Calculated properties

Calculations on Ga3NiLa [I4mm] (+0.75% axial strain in the [001] direction) with r2SCAN yield a lattice parameter along the a axis of 4.264 Å, a c-axis lattice parameter of 10.30 Å, a density of 7.212 g/cm3, a mean nearest-neighbor separation of 2.542 Å, a minimum first-shell distance around Ga of 2.372 Å and a maximum distance from Ga to its first-shell neighbors of 2.404 Å. Calculations on PuCo2Si2 [Fmmm] with PBEsol yield a lattice parameter along the a axis of 5.387 Å, a b-axis length of 5.398 Å, a c-axis lattice parameter of 9.745 Å, a density of 9.801 g/cm3, a mean nearest-neighbor separation of 2.395 Å and a minimum first-shell distance around Si of 2.253 Å. Calculations on MoTa2S4Se2 [P-6m2] ((0001) plane strained biaxially by +3%) with r2SCAN+rVV10 yield a lattice parameter along the a axis of 3.421 Å, a c-axis lattice parameter of 19.14 Å, a density of 6.369 g/cm3, a mean nearest-neighbor separation of 2.514 Å, a minimum first-shell distance around S of 2.492 Å and a maximum distance from S to its first-shell neighbors of 2.499 Å. In the lab, V4O9 (Pnma) shows a = 17.926, b = 3.631, c = 9.396 Å (diffraction, on the paper's own axes). In the lab, unstrained V4O9 (orthorhombic, Pnma) shows a density of 3.77 g/cm³ (X-ray density). Calculations on V4O9 [Pnma] (+0.5% uniaxial strain along [010]) with r2SCAN yield a lattice parameter along the a axis of 17.43 Å, a b-axis length of 3.639 Å, a c-axis lattice parameter of 9.479 Å, a density of 3.842 g/cm3, a mean nearest-neighbor separation of 1.737 Å and a minimum first-shell distance around O of 1.642 Å. With r2SCAN, we obtain for Zn5Au2Pd [I4/mmm] a lattice parameter along the a axis of 4.213 Å, a c-axis lattice parameter of 13.38 Å, a density of 11.56 g/cm3, a mean nearest-neighbor separation of 2.660 Å, a minimum first-shell distance around Zn of 2.650 Å and a maximum distance from Zn to its first-shell neighbors of 2.979 Å. With r2SCAN, we obtain for Ga3CuBa [I4mm] ((001) plane strained biaxially by +1.6%) a lattice parameter along the a axis of 4.489 Å, a c-axis lattice parameter of 10.74 Å, a density of 6.293 g/cm3, a mean nearest-neighbor separation of 2.730 Å, a minimum first-shell distance around Cu of 2.550 Å and a maximum distance from Cu to its first-shell neighbors of 2.611 Å. With r2SCAN, we obtain for Pt5Pd3Cr2 [Pm] (FM) a lattice parameter along the a axis of 6.171 Å, a b-axis length of 3.920 Å, a c-axis lattice parameter of 6.171 Å, a density of 15.56 g/cm3, a mean nearest-neighbor separation of 2.741 Å and a cell angle beta (conventional cell) of 90.17 deg. With r2SCAN, we obtain for Cu5Au [Pmmn] (+0.75% axial strain in the [001] direction) a lattice parameter along the a axis of 3.613 Å, a b-axis length of 7.885 Å, a c-axis lattice parameter of 5.304 Å, a density of 11.31 g/cm3, a mean nearest-neighbor separation of 2.547 Å and a minimum first-shell distance around Au of 2.630 Å.